{"compound": "Sb4O2TeSeS2", "space_group": "Cm, no. 8", "method": "HSE06+D3", "optical dielectric constant": 10.89, "lowest optical phonon frequency at Γ [1/cm]": -30, "top of the phonon spectrum at Γ with the LO–TO correction applied [1/cm]": 641, "Δn (in-plane)": 0.627}
{"compound": "1T-Ta2CS2", "space_group": "P-3m1", "system": "(0001) surface", "method": "r2SCAN", "γ_surf [J m-2]": 0.04}
{"compound": "germanium ditelluride (GeTe2)", "space_group": "P-3m1, no. 164", "method": "rev-vdW-DF2", "formation energy [eV atom⁻¹]": 0.01}
{"compound": "ordered Rb0.75Li0.25Br", "space_group": "R-3c, no. 167", "method": "r2SCAN+rVV10", "atomic volume [Å³/atom]": 35.9}
{"compound": "Nb10Ta5Ba2O32", "space_group": "P1, no. 1", "system": "gap: HSE06, wavelength: 248, period: 100, width: 30, height: 150", "method": "r2SCAN, with independent particles", "real part of the film's complex refractive index at 248 nm": 2.89, "film k at 248 nm": 1.39}
{"compound": "HgAg2P8", "space_group": "P21/c, no. 14", "method": "r2SCAN+rVV10", "crystal density [g/cc]": 5.06, "energy of cohesion [eV atom⁻¹]": 3.23}
{"compound": "Mo4Ba3O12", "space_group": "Im-3m, no. 229", "method": "r2SCAN+rVV10", "bulk elastic modulus [GPa]": 190}
{"compound": "Ga5Si2As5Se4", "space_group": "C2", "method": "r2SCAN+rVV10", "calculated direct band gap [eV]": 1.02}
{"compound": "LaLi2Se2", "space_group": "P-3m1, no. 164", "method": "r2SCAN+rVV10", "formation energy [eV atom⁻¹]": -1.75}
{"compound": "Os2Y", "space_group": "Fd-3m, no. 227", "method": "r2SCAN", "formation energy [eV atom⁻¹]": -0.28, "measured": "Os2Y (P63/mmc): formation enthalpy -74.4 kJ/mol (powder, direct synthesis calorimetry at 1473 K)"}
{"compound": "orthorhombic Y3Ge5", "method": "Meep, on r2SCAN", "dense-line contrast of the mask [%]": 92.4, "reticle-induced offset in best focus between two pitches [nm]": 11.0}
{"compound": "SnZn2SiAs4", "space_group": "I-42m, no. 121", "system": "temperature: 300", "method": "r2SCAN+rVV10", "phonon thermal conductivity κph in the direction where it is highest, from the Boltzmann equation with r2SCAN at 300 K [W/(m K)]": 18.68, "isotope-pure κph at T = 300 K, averaged over directions (BTE, r2SCAN) [W/(m K)]": 18.24, "Γ_4ph/Γ_total of heat-carrying phonons at 300 K (r2SCAN, BTE) [%]": 10.5, "phonon mean-free-path at a normalised accumulated thermal conductivity of 0.5 at 300 K (Peierls–Boltzmann equation, r²SCAN) [nm]": 232.0, "aa component of the lattice thermal conductivity tensor at 300 K (BTE with r2SCAN force constants) [W/(m K)]": 18.68, "κL along b at 300 K (r2SCAN, phonon BTE) [W/(m K)]": 18.68}
{"compound": "SnBaTl2Te4", "space_group": "P-421c, no. 114", "method": "r2SCAN+rVV10", "magnetization M [Bohr magnetons per atom]": 0.00}
{"compound": "Au3GdO6", "space_group": "P63mc, no. 186", "method": "r2SCAN", "remark": "the magnetic order is undecided", "maximum magnetic moment on an individual atom [μ_B]": 6.86, "net magnetization [T]": 0.00, "energy of the lowest non-ferromagnetic order relative to the ferromagnetic state [meV per magnetic atom]": 0.0}
{"compound": "ScAgS2", "space_group": "Fd-3m, no. 227", "method": "r2SCAN+rVV10", "crystal density [g/cc]": 4.71, "energy of cohesion [eV atom⁻¹]": 4.79}
{"compound": "BeZr2Sc2Y2B11", "space_group": "Pm, no. 6", "method": "r2SCAN", "magnetization M [Bohr magnetons per atom]": 0.00}
{"compound": "AlGe2Si2As", "space_group": "Pmn21", "system": "temperature: 300", "method": "Boltzmann equation in r2SCAN+rVV10", "average lattice thermal conductivity at 300 K (r2SCAN+rVV10) [W/(m K)]": 72.6, "lattice thermal conductivity along the least conductive direction at 300 K (BTE, r2SCAN) [W/(m K)]": 58.30, "lattice thermal conductivity anisotropy ratio κ_max/κ_min at 300 K (BTE, r2SCAN)": 1.53, "⟨Γ/ω⟩ (phonon BTE, r2SCAN, 300 K) [%]": 0.20, "coherence fraction κC/(κP + κC) at 300 K from r2SCAN BTE calculations [%]": 1.25}
{"compound": "(01-1)-oriented Th3Y5B20 surface", "space_group": "P1, no. 1", "method": "r2SCAN", "γ_surf [J m-2]": 1.89}
{"compound": "Lu5YN6", "space_group": "C2/m", "system": "temperature: 300, grain: 50", "method": "r2SCAN", "phonon thermal conductivity κph in the direction where it is highest, from the Boltzmann equation with r2SCAN at 300 K [W/(m K)]": 15.43, "isotope-pure κph at T = 300 K, averaged over directions (BTE, r2SCAN) [W/(m K)]": 14.67, "Γ_4ph/Γ_total of heat-carrying phonons at 300 K (r2SCAN, BTE) [%]": 9.0, "phonon mean-free-path at a normalised accumulated thermal conductivity of 0.5 at 300 K (Peierls–Boltzmann equation, r²SCAN) [nm]": 80.5, "aa component of the lattice thermal conductivity tensor at 300 K (BTE with r2SCAN force constants) [W/(m K)]": 15.41, "κL along b at 300 K (r2SCAN, phonon BTE) [W/(m K)]": 13.56}
{"compound": "oldhamite (calcium sulfide)", "method": "DD-r2SCANH", "bandgap difference (lowest direct − fundamental, DD-r2SCANH) [eV]": 0.92}
{"compound": "(10-10)-oriented Mg2Cu3SbO6 surface", "space_group": "R-3c, no. 167", "method": "r2SCAN", "γ_surf [J m-2]": 1.22}
{"compound": "InZnOF3", "space_group": "Amm2, no. 38", "method": "r2SCAN+rVV10", "remark": "or more", "smallest splitting between the lowest and next conduction bands near the conduction band minimum [eV]": 5.00, "vertical energy gap from the conduction band edge to the next band up [eV]": 5.00}
{"compound": "BiSbPo", "space_group": "P3m1, no. 156", "method": "r2SCAN+rVV10", "modulus of elasticity in shear [GPa]": 21, "Young's modulus (Y) [GPa]": 53}
{"compound": "W3Ta4", "space_group": "P6/mmm, no. 191", "system": "spin-orbit: if heavy", "method": "Eliashberg theory (on r2SCAN's linear response, with PBEsol's spin-orbit correction)", "coherence length ξ of the defect-free superconductor from r2SCAN, with any correction for spin-orbit interaction [nm]": 92, "r2SCAN pairing gap variation over the Fermi surface, with spin-orbit correction if any [%]": 48, "λ × mean-squared phonon energy from r2SCAN (SOC correction included, if any) [meV²]": 173}
{"compound": "WNdN3", "space_group": "Pna21, no. 33", "method": "r2SCANh", "formation energy [eV atom⁻¹]": -1.14}
{"compound": "PtHfSi", "space_group": "F-43m, no. 216", "system": "temperature: 300", "method": "Boltzmann equation in the hybrid HSE06", "average lattice thermal conductivity at 300 K from the Boltzmann transport equation (HSE06) [W/(m K)]": 28.05, "lowest directional lattice thermal conductivity at 300 K from the Boltzmann transport equation with HSE06 [W/(m K)]": 28.05, "κL,max/κL,min at 300 K (HSE06, BTE)": 1.00, "mean frequency-normalised phonon linewidth at 300 K from HSE06 Boltzmann transport [%]": 0.23, "wave-like tunneling fraction of κL at 300 K from the Boltzmann transport equation with HSE06 [%]": 0.33}
{"compound": "Ti2ScB4C", "space_group": "P63/mmc, no. 194", "method": "r2SCAN", "crystal density [g/cc]": 4.29, "energy above the lowest-energy combination of other phases [meV/atom]": 2, "energy of cohesion [eV atom⁻¹]": 6.72, "DOS at the Fermi level [per eV per atom]": 0.21}
{"compound": "Ga2HgGeP4", "space_group": "Pmn21, no. 31", "system": "temperature: 300, grain: 50", "method": "HSE06", "lattice thermal conductivity along the c axis at 300 K (BTE, HSE06) [W/(m K)]": 13.93, "ratio of polycrystalline to single-crystal lattice thermal conductivity for 50 nm grains at 300 K in HSE06 [%]": 28}
{"compound": "TiCu2Gd2La2O10", "space_group": "P21/c, no. 14", "method": "r2SCAN+U", "atomic volume [Å³/atom]": 12.6}
{"compound": "Zr2Hf14C9", "space_group": "P3m1, no. 156", "method": "r2SCAN", "formation energy [eV atom⁻¹]": -0.81}
{"compound": "CsSi2", "space_group": "P-3m1", "method": "optB86b-vdW", "crystal density [g/cc]": 3.69, "energy above the lowest-energy combination of other phases [meV/atom]": 78, "DOS at the Fermi level [per eV per atom]": 0.34}
{"compound": "(210)-oriented GeClF surface", "space_group": "P213, no. 198", "method": "r2SCAN", "γ_surf [J m-2]": 0.04}